Calculated properties

Compound & Space group & Case & Method & Atomic volume [Å3/atom] & measured \\
\hline
ordered Ge0.5Si0.5O2 & P-421m, No. 113 & - & rigid-ion Morse (force field) & 8.9 & - \\
alpha-cesium chloride & - & -1.5% isotropic strain within the (111) plane & r²SCAN & 34.9 & unstrained CsCl (Pm-3m): volume = 34.84 Å³/atom (diffraction) \\
ZrTaWC3 & P-3m1 & - & PET-MAD-S 1.6 (machine-learned potential) & 11.4 & - \\
BrCoS & Pmmn, No. 59 & - & DFT-LDA & 18.5 & - \\